Calculated properties

Compound; Space group; Case; Functional; Result; measured
MoSnS2Se2; Pm; -; rVV10; mean atomic volume 23.6 Å^3/atom; -
PtSn4-type Sn4Ir; -; (010)-plane biaxial strain: -2.4%; TM; calculated E_g 0.00 eV; unstrained Sn4Ir (I41/acd): band gap 0 eV (a metal, no gap)
CrSI; Pmmn; -; rev-vdW-DF2; net magnetization 1.00 μB/atom; -
CrAs2; P-6m2; -; r2SCAN; mean atomic volume 17.1 Å^3/atom; -
Sc3GeN2; P63/mmc; under 6 GPa pressure; PBEsol; DOS near E_F (about ±0.4 eV) 0.194 states/eV per atom; -
Ag5Al4; P-1; -; SevenNet-0 (machine-learned potential); mean atomic volume 17.0 Å^3/atom; -
Ti3Te4; C2/m; -; LDA; mean atomic volume 22.6 Å^3/atom; -
InAg2SeS2; Cc; -; SOGGA; calculated E_g 0.00 eV; -